crystal; space group; case; theory; remark; result; expt.
YAgSn intermetallic; P6_3mc, No. 186; +1.2% biaxial strain in the (0001) plane; r²SCAN; -; "lattice parameter a 4.762 Å; lattice constant c 7.390 Å; D_calc 7.218 g/cm³; mean nearest-neighbour distance 2.915 Å; min. Y–1NN distance 3.069 Å; first-shell Y bond distance (max.) 3.695 Å"; unstrained YAgSn (P63mc): a = 4.683, c = 7.372 Å (polycrystal, X-ray diffraction)
Na3LiB4C4; P-6m2; -; r²SCAN; -; E_f -0.2 eV/atom; -
Ca2 F2 Te1; P-3m1, No. 164; -1% biaxial strain in the (11-20) plane; HSE; -; cell volume per atom 21 Å³/atom; -
W3Pd2; I4/mmm; +3% biaxial strain in the (110) plane, other dimensions held; r2SCAN+SOC; -; density of states within about 0.2 eV of the Fermi energy 0.745 states/eV per atom; -
Sc3Pd2Al3Ga; P-6; -; TM; -; E_f -0.8 eV/atom; -
C10H16N2O2; P-1, No. 2; at 1 GPa; BEEF-vdW; -; cell volume per atom 8 Å³/atom; C10H16N2O2 (P-1) at ambient pressure: volume 8.25 Å³/atom (150 K, diffraction)
M-type lutetium tantalate; C2/c, No. 15; +1% biaxial strain in the (001) plane; HSE06+BSE; doubtful; "lowest direct exciton binding energy 0.871 eV; energy of the first bright exciton 5.417 eV; RI at 589 nm (incl. excitons) 2.181"; -
Au2Cu3 intermetallic; C2/m, No. 12; -; EAM (force field); -; elastic Debye temperature θ_D 188.6 K; -
KHF2 (potassium bifluoride); R-3m, No. 166; -; r²SCAN; -; bulk modulus B 26 GPa; KHF2 (I4/mcm): bulk modulus 25.1 GPa (powder)
Al1 B2 Ga2 N5; R3m, No. 160; -; PET-MAD-S 1.6 (machine-learned potential); -; E_f -0.8 eV/atom; -
C2 Ge3; I-4m2, No. 119; at 6 GPa; r2SCAN+rVV10; -; cell volume per atom 13 Å³/atom; -
TiSn3SSe7; P3m1; -0.75% biaxial strain in the (0001) plane; PBEsol0; -; calculated VBM–CBM gap 1.3 eV; -
ordered In0.5Ga0.5P0.25Sb0.75; P-4m2, No. 115; -; r²SCAN; -; "C44 38.05 GPa; Poisson's ratio ν_H in the Hill approximation 0.261; Vickers hardness H_V from an empirical formula 4.548 GPa; longitudinal acoustic velocity (polycrystalline average) 4.164 km/s; transverse sound velocity v_t of the polycrystalline aggregate 2.367 km/s; elastic Debye temperature θ_D 253.4 K"; -
V2CrRuN4; P3m1; -2.4% uniaxial strain along [1-100]; DFT-LDA; -; density of states within about 0.2 eV of the Fermi energy 0.610 states/eV per atom; -
ordered Mg0.8Zn0.2S0.8Se0.2; R3m, No. 160; -; SevenNet-0 (machine-learned potential); -; "VRH shear modulus G 22.51 GPa; aggregate Young's modulus Y (VRH) 59.22 GPa; C11 89.71 GPa; C12 38.12 GPa; C13 32.56 GPa; C33 95.74 GPa"; -
C2 Ca1 Cd1 O6; R-3, No. 148; -; rVV10; -; CBM effective mass 0.78 m₀; -
C7H7NO2Se4; P21/c; -; r2SCAN+rVV10; doubtful; CBM effective mass 3.13 m₀; -
cobalt gallium germanide (Co4Ga3Ge); P4/mmm, No. 123; -; OFR2; -; total magnetic moment per atom 0.2 Bohr magnetons per atom; -
LaLuPBi; R3m; -; MACE-MPA-0 (machine-learned potential); -; E_f -1.2 eV/atom; -
MgBe4SSe4; R3m; -; TPSS; -; calculated VBM–CBM gap 2.2 eV; -
Ni2Pd4Cu3Al3 intermetallic; P3m1, No. 156; on the lattice of Ni2Pd4Cu3Sn3; r²SCAN; -; calculated VBM–CBM gap 0.0 eV; -
USbSe; P4/nmm; -; GGA-PBEsol; -; cell volume per atom 24 Å³/atom; volume 25.20 Å³/atom (diffraction)
Ba2SrInO; P4/mmm; -; HSE; -; E_f -1.3 eV/atom; -
Rb3 Se1 Ta1 Te3; R3m, No. 160; -; r²SCAN; -; C44 5.22 GPa; -